a Pourbaix diagram (r2SCAN, with tabulated energies of ions and oxides) run on monoclinic Ag8Hg4CoGe3O16 in C2, #5, pH: 7 finished: ΔG_pbx (pH 7, 1.23 V) = 0.20 eV atom⁻¹, fraction of non-O, non-H atoms dissolved or released as gas at pH 7 and 1.23 V = 88 %, Pilling–Bedworth ratio for the O-containing solids formed at pH 7 and 1.23 V = 0.1
r2SCAN run on tetragonal HfGeO4 (hafnium germanate) in I41/amd, #141 finished: mass density = 7.52 g/cm^3, decomposition energy (negative if stable) = 20 meV atom⁻¹, cohesive energy of the solid = 6.41 eV atom⁻¹
r2SCAN run on rhombohedral Ta2Nb5Co6 in R-3m, #166, dilute Cd impurity finished: heat of solution of cadmium on the niobium sublattice = 0.75 eV, enthalpy of solution of Cd substituting for Nb at the solubility limit = 0.75 eV, change in supercell volume on replacing one niobium atom with cadmium = 1.0 Å3
r2SCAN run on orthorhombic LaYPd4 in Cmcm, #63 finished: mass density = 8.91 g/cm^3, decomposition energy (negative if stable) = 33 meV atom⁻¹, cohesive energy of the solid = 4.93 eV atom⁻¹, electronic density of states at the Fermi level N(E_F) = 0.28 per eV per atom
r2SCAN+rVV10 run on La4BiS3 in I4/mmm finished: mean atomic volume = 28 Å3/atom
r2SCAN+rVV10 run on rock-salt strontia finished: heat of formation = -3.0 eV atom⁻¹; vs experimental value: formation enthalpy = -141.2 kcal/mol (heat of oxidation per mole of metal)
r2SCAN run on trigonal GdZnGaGe2 in P3m1, #156 finished: mass density = 6.98 g/cm^3, decomposition energy (negative if stable) = 13 meV atom⁻¹, cohesive energy of the solid = 3.67 eV atom⁻¹, electronic density of states at the Fermi level N(E_F) = 0.12 per eV per atom
the study of doping limits (r2SCAN+rVV10, against HSE06's band edges) run on chalcopyrite CuGaSe2 in I-42d finished: upper limit of the Fermi level under n-type doping, measured down from the CBM = 0.55 eV, p-type Fermi-level pinning energy above the valence-band maximum = -0.35 eV
r2SCAN run on W7Mo24Pt in Fm-3m finished: heat of formation = 0.0 eV atom⁻¹
r2SCAN run on monoclinic CdGa4Sb4S in Cm, #8 finished: mass density = 5.37 g/cm^3, decomposition energy (negative if stable) = 29 meV atom⁻¹, cohesive energy of the solid = 2.87 eV atom⁻¹
a search for surface states (r2SCAN+rVV10) run on monoclinic Ag2CdGeTe3Se in Cm, #8 (remark: may differ on a face or cut of like energy; a learned potential puts a cut that couldn't be used 0.07 J/m² lower; a narrow gap among heavy atoms, without spin-orbit coupling) finished: computed extension of empty surface states into the gap from the conduction band edge = 0.00 eV, computed energy by which filled surface states extend into the bandgap = 0.00 eV, computed total extent of surface states into the band gap = 0.00 eV
B3LYP run on cubic Au32SeS15 in P-43m, #215 finished: mean atomic volume = 27 Å3/atom
G0W0 with spin-orbit coupling run on monoclinic BaP3 in C2/m, #12 finished: computed energy band gap = 1.4 eV
r2SCAN+rVV10 run on cubic AuBe2 in Fd-3m, #227 finished: equilibrium crystal shape (ECS) elongation = 1, equilibrium morphology flatness = 1, surface energy weighted by Wulff facet area fractions = 1.92 J/m^2, formation energy of a 5 nm nanoparticle = 0.043 eV atom⁻¹, equilibrium crystal shape (ECS) sphericity Ψ = 0.99
r2SCAN run on tetragonal AgHg2AlTe4 in I-42m, #121, (001) slab (remark: on (001), nearest to Hg and Te) finished: r2SCAN H2(g) dissociative chemisorption barrier = 1.56 eV, r²SCAN co-adsorption energy of adjacent H2 fragments = 0.92 eV, transition-state (TS) energy for H2 splitting at the r2SCAN level = 1.56 eV
r2SCANh run on CuHg2GaS4 in Pmn21 finished: mean atomic volume = 22 Å3/atom
r2SCAN+rVV10 run on orthorhombic ZrTi2Ge in Cmcm, #63, (010) slab finished: work function Φ = 3.0 eV
r2SCAN run on orthorhombic HfGa in Pbcm, #57, (011) slab finished: γ_surf = 1.8 J/m^2
r2SCAN+rVV10 run on monoclinic YBi3S6 in P21/m, #11 finished: bulk modulus = 48 GPa
r2SCAN run on DyCu4Al in P-6m2 finished: mass density = 8.12 g/cm^3, decomposition energy (negative if stable) = 76 meV atom⁻¹, electronic density of states at the Fermi level N(E_F) = 0.57 per eV per atom
r2SCAN+rVV10 run on orthorhombic Na2SrI4 in Cmmm, #65, (010) slab finished: γ_surf = 0.2 J/m^2
HSE06 run on monoclinic NaCu(CO3)(SO4) in P21, #4 finished: computed energy band gap = 2.4 eV
LDA run on cubic WMo3 in Fm-3m, #225, (211) slab finished: work function Φ = 4.4 eV
r2SCAN run on tetragonal Nb7Re in I4/mmm, #139 finished: mean atomic volume = 17 Å3/atom